{"formula": "MoPt₃", "sg": "Pm3̄m, no. 221", "xc": "r2SCAN", "c12 [GPa]": 214.8, "c44 [GPa]": 138.5, "maximum local spin moment [μ_B]": 1.717, "Poisson's ratio (Hill)": 0.319, "polycrystalline longitudinal sound velocity [km/s]": 4.747, "polycrystalline shear wave velocity [km/s]": 2.449}
{"formula": "NaCl-type neptunium mononitride", "xc": "PBEsol", "c12 [GPa]": 103.8, "c44 [GPa]": 61.69, "maximum local spin moment [μ_B]": 2.374, "Poisson's ratio (Hill)": 0.309, "polycrystalline longitudinal sound velocity [km/s]": 4.589, "polycrystalline shear wave velocity [km/s]": 2.411, "experiment": "ordered moment 1.4 μB (for Np)"}
{"formula": "γ′-trinickel aluminide", "sg": "Pm3̄m, no. 221", "xc": "PBEsol", "c12 [GPa]": 170.1, "c44 [GPa]": 146.3, "maximum local spin moment [μ_B]": 0.252, "Poisson's ratio (Hill)": 0.297, "polycrystalline longitudinal sound velocity [km/s]": 6.550, "polycrystalline shear wave velocity [km/s]": 3.521, "experiment": "C12 148.6 GPa (cubic L12, single crystal), C44 124 GPa (single crystal), ordered moment 0.075 μB (cubic Cu3Au type (L1_2), for Ni, magnetisation), Poisson's ratio 0.308 (γ', polycrystalline average)"}
{"formula": "CrSeS", "sg": "P3m1, no. 156", "xc": "rev-vdW-DF2", "c12 [GPa]": 38.55, "c13 [GPa]": 26.82, "c33 [GPa]": 50.96, "c44 [GPa]": 20.62, "maximum local spin moment [μ_B]": 2.364, "Poisson's ratio (Hill)": 0.262}
{"formula": "CoIn", "sg": "Pm3̄m, no. 221", "xc": "vdW-DF-cx", "c12 [GPa]": 131.7, "c44 [GPa]": 90.46, "maximum local spin moment [μ_B]": 0.331, "Poisson's ratio (Hill)": 0.340, "polycrystalline longitudinal sound velocity [km/s]": 4.704, "polycrystalline shear wave velocity [km/s]": 2.319}
{"formula": "TiIrCoCu", "sg": "F4̄3m, no. 216", "case": "constrained to the TiIrCoAl lattice", "xc": "PBEsol", "c12 [GPa]": 180.8, "c44 [GPa]": 103.5, "maximum local spin moment [μ_B]": 0.634, "Poisson's ratio (Hill)": 0.391}
{"formula": "MoFeCoGe", "sg": "F-43m", "xc": "r2SCAN", "c12 [GPa]": 200.8, "c44 [GPa]": 110.3, "maximum local spin moment [μ_B]": 1.432, "Poisson's ratio (Hill)": 0.351, "polycrystalline longitudinal sound velocity [km/s]": 5.935, "polycrystalline shear wave velocity [km/s]": 2.841}
{"formula": "Hf₂CrIr", "sg": "P4/mmm, no. 123", "xc": "PBEsol", "c12 [GPa]": 171.2, "c13 [GPa]": 136.9, "c33 [GPa]": 309.3, "c44 [GPa]": 85.63, "maximum local spin moment [μ_B]": 1.009, "Poisson's ratio (Hill)": 0.337}
{"formula": "ScIrCoGe", "sg": "F4̄3m, no. 216", "case": "constrained to the ScIrCoSn lattice", "xc": "PBEsol", "c12 [GPa]": 89.47, "c44 [GPa]": 38.05, "maximum local spin moment [μ_B]": 1.040, "Poisson's ratio (Hill)": 0.356, "polycrystalline longitudinal sound velocity [km/s]": 4.002, "polycrystalline shear wave velocity [km/s]": 1.893}
{"formula": "CoRuAs", "sg": "F4̄3m, no. 216", "xc": "PBEsol", "c12 [GPa]": 163.1, "c44 [GPa]": 37.02, "maximum local spin moment [μ_B]": 0.314, "Poisson's ratio (Hill)": 0.392, "polycrystalline longitudinal sound velocity [km/s]": 5.513, "polycrystalline shear wave velocity [km/s]": 2.326}
{"formula": "B2 plutonium monosulphide", "xc": "PBEsol", "c12 [GPa]": 63.41, "c44 [GPa]": 51.43, "maximum local spin moment [μ_B]": 5.548, "Poisson's ratio (Hill)": 0.276, "polycrystalline longitudinal sound velocity [km/s]": 3.725, "polycrystalline shear wave velocity [km/s]": 2.073}
{"formula": "CoNi₂Ge", "sg": "P4/mmm, no. 123", "xc": "LDA", "c12 [GPa]": 205.7, "c13 [GPa]": 180.3, "c33 [GPa]": 359.7, "c44 [GPa]": 135.8, "maximum local spin moment [μ_B]": 0.392, "magnetocrystalline anisotropy energy (MAE, easy axis positive) [meV/atom]": 0.028}
{"formula": "CoPt3", "sg": "I4/mmm", "xc": "LDA", "c12 [GPa]": 253.5, "c13 [GPa]": 228.4, "c33 [GPa]": 389.0, "c44 [GPa]": 135.9, "maximum local spin moment [μ_B]": 1.810, "magnetocrystalline anisotropy energy (MAE, easy axis positive) [meV/atom]": 0.767, "experiment": "CoPt3 (L1_2 ordered, Pm-3m): ordered moment 1.64 μB (for Co, bulk, chemically ordered, polarized neutron scattering)"}
{"formula": "MnCuCoAl", "sg": "F4̄3m, no. 216", "xc": "r2SCAN", "c12 [GPa]": 113.9, "c44 [GPa]": 129.6, "maximum local spin moment [μ_B]": 3.666, "Poisson's ratio (Hill)": 0.270, "polycrystalline longitudinal sound velocity [km/s]": 5.823, "polycrystalline shear wave velocity [km/s]": 3.267}
{"formula": "HfMnPt₂", "sg": "P4/mmm, no. 123", "xc": "PBEsol", "c12 [GPa]": 168.0, "c13 [GPa]": 161.5, "c33 [GPa]": 376.9, "c44 [GPa]": 128.8, "maximum local spin moment [μ_B]": 2.927, "magnetocrystalline anisotropy energy (MAE, easy axis positive) [meV/atom]": 0.458}
{"formula": "manganese diboride", "sg": "P6/mmm, no. 191", "case": "constrained to the NbB₂ lattice", "xc": "r2SCAN", "c12 [GPa]": 83.20, "c13 [GPa]": -38.60, "c33 [GPa]": 99.48, "c44 [GPa]": 36.51, "maximum local spin moment [μ_B]": 3.535, "Poisson's ratio (Hill)": 0.096, "experiment": "unstrained MnB2 (P6/mmm): ordered moment 2.6 μB (for Mn, 77 K)"}